First-principles data

| formula | symmetry | case | method | remark | top zone-centre optical mode [cm⁻¹] | observed |
|---|---|---|---|---|---|---|
| Zr2PdAl3 | R-3m | - | rev-vdW-DF2 | without LO-TO splitting | 443 | - |
| AcCuOTe | P4/nmm | - | r2SCAN | without LO-TO splitting | 402 | - |
| MgAg2SiTe4 | I-42m | -3% biaxial strain in the (100) plane, other dimensions held | HSE06 | without LO-TO splitting | 379 | - |
| rock-salt cadmium oxide | - | - | PET-OMAD-S (machine-learned potential) | without LO-TO splitting | 263 | highest zone-centre phonon = 262 cm⁻¹ (rocksalt, infrared measurements) |